DFT results

Crystal & Symmetry & System & Functional & Remark & Result & measured \\
\hline
rocksalt SnS & - & - & SevenNet-0 (machine-learned potential) & - & mean atomic volume 25.0 Å^3/atom & volume = 24.39 Å³/atom (diffraction) \\
CuAu-I GaAlAs$_{2}$ & - & - & DFT-LDA & doubtful & average high-frequency dielectric constant 11.55 & - \\
LuNi$_{2}$B$_{2}$C & No. 139 & +0.75% uniaxial strain along [110] & MACE-MPA-0 (machine-learned potential) & - & mean atomic volume 10.6 Å^3/atom & - \\
TaSiC2 & P3m1 & -1.5% biaxial strain in the (0001) plane, other dimensions held & PET-OMat-S (machine-learned potential) & - & E$_{strain}$ 7.780 meV atom⁻¹; average in-plane stress (σ$_{xx}$ + σ$_{yy}$)/2 (tensile > 0) -7.056 GPa & - \\
BaHgO$_{2}$ & No. 166 & - & r²SCAN+rVV10 & - & bulk modulus 55 GPa & - \\
KYAg$_{8}$ & No. 12 & -3% biaxial strain in the (001) plane & GGA-PBE & - & cell parameter a 13.31 Å; length of lattice vector b 4.388 Å; c-axis lattice parameter 8.167 Å; ρ 7.224 g/cc; nearest-neighbor distance averaged over all atoms 2.843 Å; minimum distance from Y to its nearest neighbors 3.076 Å & - \\
Pb$_{2}$AlNbO$_{6}$ & No. 123 & - & AM05 & - & mean atomic volume 12.2 Å^3/atom & - \\
BaSrZr$_{2}$O$_{6}$ & No. 123 & +2.4% biaxial strain in the (001) plane & rigid-ion Morse (force field) & - & mean atomic volume 15.2 Å^3/atom & - \\
GaAl$_{4}$As$_{5}$ & No. 160 & - & r²SCANh & - & theoretical minimum direct band gap 2.247 eV & - \\
Ag$_{3}$Fe & No. 225 & - & EAM (force field) & - & elastic stiffness constant C$_{11}$ 99.14 GPa; elastic stiffness constant C$_{12}$ 114.7 GPa; elastic stiffness constant C$_{44}$ 59.68 GPa & - \\
TaNbTe5 & Pm & - & PET-OMAD-S (machine-learned potential) & - & mean atomic volume 34.5 Å^3/atom & - \\
CoGa$_{2}$ & No. 123 & - & GGA-PBEsol & - & elastic stiffness constant C$_{13}$ 96.57 GPa; elastic stiffness constant C$_{33}$ 263.4 GPa; elastic stiffness constant C$_{44}$ 45.82 GPa; Poisson's ratio ν$_{H}$ in the Hill approximation 0.299; longitudinal sound speed in the polycrystalline material 5.150 km s⁻¹; transverse wave speed c$_{T}$ in a polycrystalline solid 2.757 km s⁻¹ & - \\